DFT results

- ordered Ta0.125Nb0.875N (Fmm2, no. 42), neutral niobium-site vacancy (site 1 of 4), 32-atom cell: PBEsol D(E) averaged from about 0.4 eV below to about 0.4 eV above E_F 0.234 states/eV per atom
- scheelite-type rubidium pertechnetate: PBEsol cell volume per atom 18 Å³ per atom; vs lab value: volume 18.70 Å³/atom (diffraction)
- ordered Mg0.5Zn0.5S0.75Se0.25(11-20) (P3m1, no. 156), 5.9 Å film: PET-OMAD-S (machine-learned potential) surface energy 0.5 J/m2
- ordered AlTe0.25Se0.5S0.25 (P3m1, no. 156), neutral sulfur-site vacancy, 32-atom cell, from the pure elements: LDA (remark: doubtful: it includes the strain energy of another functional's geometry) formation energy E_f 4.1 eV